First-principles data

LaYMo2N6 [No. 38], -2.25% biaxial strain in (010), no Poisson relaxation by hybrid DFT (HSE06) => computed lowest direct bandgap 1.779 eV
Cd3Hg3Se2Te4 [No. 8], uniaxial [010] strain of -1.2% by Stillinger-Weber (force field) (remark: without LO-TO splitting) => highest optical phonon frequency at Γ 235 1/cm
Co2FeGa [No. 123] by hybrid DFT (HSE06) => magnetic moment 1.42 μB per atom; vs measured: Co2FeGa (Fm-3m): saturation moment per atom 1.292 μB
Sr2ThLi2S5 [C2/m] by DFT (r2SCAN) => computed bandgap energy 1.99 eV
LaScRh [P4/nmm] by HSE12 => average volume per atom 24.0 Å^3/atom
SiSe2 [No. 21] by optB88-vdW => computed lowest direct bandgap 0.763 eV
SnIn2Se4 [No. 166] by DFT (LDA) => lowest zone-center optical phonon frequency (negative if imaginary) 19.18 1/cm
Fe3O4 [No. 227] by PBEsol+SOC (remark: doubtful: the run may have ended in a false, metastable or unconverged electronic or spin state) => DOS near EF (about ±0.4 eV) 0.866 states/eV per atom, maximum local spin moment 3.353 μB; vs measured: ordered moment 3.82 μB (single crystal, for Fe, 298 K, A (tetrahedral) site, 1.2% Ti, room temperature uncertain)
W3Ta [No. 40] by DFT-PBEsol (remark: doubtful) => DOS near EF (about ±0.2 eV) 0.654 states/eV per atom
Ta5Cr [No. 12] by PET-OMat-S (machine-learned potential) => lowest zone-center optical phonon frequency (negative if imaginary) 88.88 1/cm
ordered LiIn0.5Al0.5Se1.5S0.5 [No. 1] by DFT (r2SCAN) => density 3.701 g/cm3, average nearest-neighbor distance ⟨dNN⟩ 2.389 Å, lattice parameter along the a axis 5.830 Å, b-axis lattice constant 5.887 Å, c 6.897 Å, average bond length from Se to its 4 closest atoms 2.525 Å
HfZrC [Pmn21] by DFT-PBEsol => speed of sound (longitudinal, polycrystalline) 5.564 km/s, isotropic aggregate VS 3.091 km/s, Debye characteristic temperature from elastic data 403.8 K